the Ru-Pt compound RuPt4 in I4/mmm (-0.75% biaxial strain in the (001) plane) was studied in SevenNet-0 (machine-learned potential), where its strain-induced change in total energy equals 1.048 meV per atom and its average in-plane normal stress (+ tensile, − compressive) equals -1.462 GPa.
Within GGA-PBE, LiVO2 (lithium vanadium oxide) in I4_1/amd (+2.4% uniaxial strain along [110]) is found to have a DOS within ~0.4 eV of EF of 0.527 states/eV per atom, a maximum local spin moment of 1.524 μ_B, a strain-induced change in total energy of 2.563 meV per atom and a uniaxial stress (+ tensile, − compressive) of 3.874 GPa.
In the lab, CdIn2Te4 (I-4) shows a band gap of 1.15 eV (293 K, indirect, unpolarized, optical absorption). Within GGA-PBE, CdIn2Te4 (cadmium indium telluride) in C2 is found to have a theoretical band gap of 0.83 eV.
the Ag-Al compound Ag2Al3 in P-3m1 (-4.5% uniaxial strain along [0001]) was studied in r²SCAN, where its DOS within ~0.2 eV of EF equals 0.281 states/eV per atom, its strain-induced change in total energy equals 21.84 meV per atom and its uniaxial stress (+ tensile, − compressive) equals -9.616 GPa.
Within DFT-LDA, a sheet of TiZrPTe2 is found to have a work function φ of 5.25 eV.
ScGa2AlN4 (scandium gallium aluminum nitride) in Pm was studied in r2SCAN+rVV10, where its effective mass of electrons equals 0.26 m_e.
ScYAlN3 (scandium yttrium aluminum nitride) in P3m1 was studied in r²SCAN, where its hole effective mass (harmonic mean over directions) equals 2.054 m_e, its modulus of rigidity (Hill average) equals 22.77 GPa, its VRH-averaged elastic modulus E equals 64.88 GPa, its elastic tensor component C11 equals 214.7 GPa and its elastic tensor component C12 equals 101.2 GPa.
Within SevenNet-0 (machine-learned potential), La2PdTi3O10 (lanthanum palladium titanium oxide) in I-4m2 is found to have a volume of 12.6 Å^3/atom.
Within r²SCAN, TiTa2NbO8 (titanium tantalum niobium oxide) in Immm (at 2 GPa) is found to have a maximum distance from O to its first-shell neighbors of 2.056 Å and a volumetric strain of -0.798 %.
In experiments on As (Cmce), a = 3.64, b = 11.09, c = 4.46 Å (orthorhombic black-phosphorus type, X-ray diffraction, on the paper's own axes) and the density is 5.577 g/cm³ (arsenolamprite (orthorhombic, black phosphorus type), calculated from X-ray cell, natural mineral). Within PBE+D3(BJ), orthorhombic As is found to have a lattice parameter along the a axis of 3.744 Å, a lattice parameter b of 10.82 Å, a c-axis lattice parameter of 4.292 Å, a mass per unit volume of 5.724 g/cm3, a mean NN distance of 2.484 Å and a closest interatomic contact involving arsenic of 2.484 Å.
MgZn4O5 in Cm (-1.2% biaxial strain in the (100) plane) was studied in GGA-PBE, where its strain-induced change in total energy equals 2.176 meV per atom and its average in-plane normal stress (+ tensile, − compressive) equals -2.212 GPa.
Within r²SCAN, Zr3PtS8 (zirconium platinum sulfide) in R-3m (-3% biaxial strain in the (11-20) plane) is found to have a hole effective mass (harmonic mean over directions) of 0.555 m_e.